Computed values

triclinic CdHgC4N4S4 in P1, C_i^{0}, 28 atoms per supercell
functional: LDA
calculated largest Eg near the Fermi energy: 1.123 eV
calculated gap between the highest occupied and lowest unoccupied levels: 0.636 eV
experiment: undoped CdHgC4N4S4 (I-4): band gap = 3.27 eV

rhombohedral Mg2LaAu4Zn in R-3m
functional: PBEsol
V/N: 20 Å³ per atom

tetragonal Ag9Cu(110) surface in P4/mmm, film thickness 4.1 Å
functional: PBEsol
surface energy: 1.2 J m⁻²

hexagonal manganese monogermanide(10-10) surface in P6/mmm, film thickness 7.2 Å
functional: r2SCAN+rVV10
WF: 4.5 eV

NbPdSi in Pnma
functional: rVV10
DOS within ~0.4 eV of EF: 0.569 states/eV per atom

In2AsSb in P4/nmm, (100) surface, 8.5 Å film
functional: r2SCAN
surface energy: 0.4 J m⁻²

Ir5Sn7 in I4mm
functional: rev-vdW-DF2
DOS within ~0.4 eV of EF: 0.395 states/eV per atom

Mn2B in I4/mcm, S substituting for B, 1 in 8
functional: LDA
remark: doubtful: it includes the strain energy of another functional's geometry
substitution energy E_sub: 1.3 eV